Calculated properties

SnBrCl (space group No. 62) by PBE -> volume per atom 36.9 Å³/atom
CaAu2 (space group Fd-3m) by PBE -> volume per atom 21.8 Å³/atom [measured: CaAu2 (Imma): volume = 21.88 Å³/atom (diffraction)]
SrMnHf2O6 (space group No. 146) by r2SCAN+U -> volume per atom 13.0 Å³/atom
ReTc2O6 (space group P21) by r²SCAN -> volume per atom 10.5 Å³/atom
beta-cristobalite silicon dioxide (space group No. 122) by PBE -> volume per atom 15.5 Å³/atom [measured: SiO2 (P3221): volume = 12.55 Å³/atom (diffraction)]
ScRhBi (space group No. 189) by r²SCAN -> volume per atom 20.2 Å³/atom
KBa3Nd2Zn12 (space group No. 44) by r²SCAN -> volume per atom 24.9 Å³/atom
Cu6TaNbSe8 (space group F-43m) by r²SCAN -> volume per atom 22.7 Å³/atom
lithium cuprate (space group No. 71) by r²SCAN -> volume per atom 9.7 Å³/atom [measured: volume = 9.80 Å³/atom (diffraction)]
FeRhTe (space group No. 216) by r²SCAN -> volume per atom 18.8 Å³/atom
AgCuIn2S4 (space group No. 82) by HSE06 -> volume per atom 23.1 Å³/atom
Th3O4S2 (space group No. 139) by r2SCAN+rVV10 -> volume per atom 16.6 Å³/atom
Na2MnF4 (space group P1) by r²SCAN -> volume per atom 12.9 Å³/atom
LaRuRh2Ge2 (space group No. 65) by r²SCAN -> volume per atom 17.5 Å³/atom
RbNa2HoBr6 (space group No. 5) by r2SCAN+rVV10 -> volume per atom 36.1 Å³/atom
Rb2Zr(BO3)2 (space group No. 166) by r²SCAN -> volume per atom 13.9 Å³/atom
vanadyl difluoride (space group No. 152) by PBE -> volume per atom 13.5 Å³/atom
LuScAl2O6 (space group No. 26) by PBE -> volume per atom 9.9 Å³/atom
LiCrVF6 (space group No. 163) by r²SCAN -> volume per atom 10.8 Å³/atom
CeZrAs4 (space group No. 11) by r²SCAN -> volume per atom 21.0 Å³/atom
MnRuPd6 (space group No. 225) by r²SCAN -> volume per atom 14.9 Å³/atom
potassium ferrate(V) (space group No. 121) by PBE -> volume per atom 19.4 Å³/atom [measured: K3FeO4 (Pnma): volume = 17.15 Å³/atom (diffraction)]
BGGS (space group No. 1), spin-unpolarized by r2SCAN+rVV10 -> volume per atom 23.1 Å³/atom
Ni2MnReO6 (space group R3) by r²SCAN -> volume per atom 10.0 Å³/atom
Li5CuO2(O2)3 (space group No. 38) by PBE -> volume per atom 9.3 Å³/atom
LiCaSb (space group No. 62) by r2SCAN+rVV10 -> volume per atom 24.2 Å³/atom
FrCsSe2 (space group No. 194) by r²SCAN -> volume per atom 45.1 Å³/atom
TlRu(PO4)2 (space group No. 148) by r²SCAN -> volume per atom 14.2 Å³/atom
MgV2O4 (space group Ama2) by r2SCAN+U -> volume per atom 9.6 Å³/atom [measured: MgV2O4 (Fd-3m): volume = 10.66 Å³/atom (diffraction)]
Ba3Y2Fe3O12 (space group P1) by r2SCAN+U -> volume per atom 14.0 Å³/atom
Sr2RuTcO6 (space group P21/c) by r²SCAN -> volume per atom 12.2 Å³/atom
SnMo6S8 (space group R-3) by r²SCAN -> volume per atom 18.9 Å³/atom [measured: volume = 18.54 Å³/atom (diffraction)]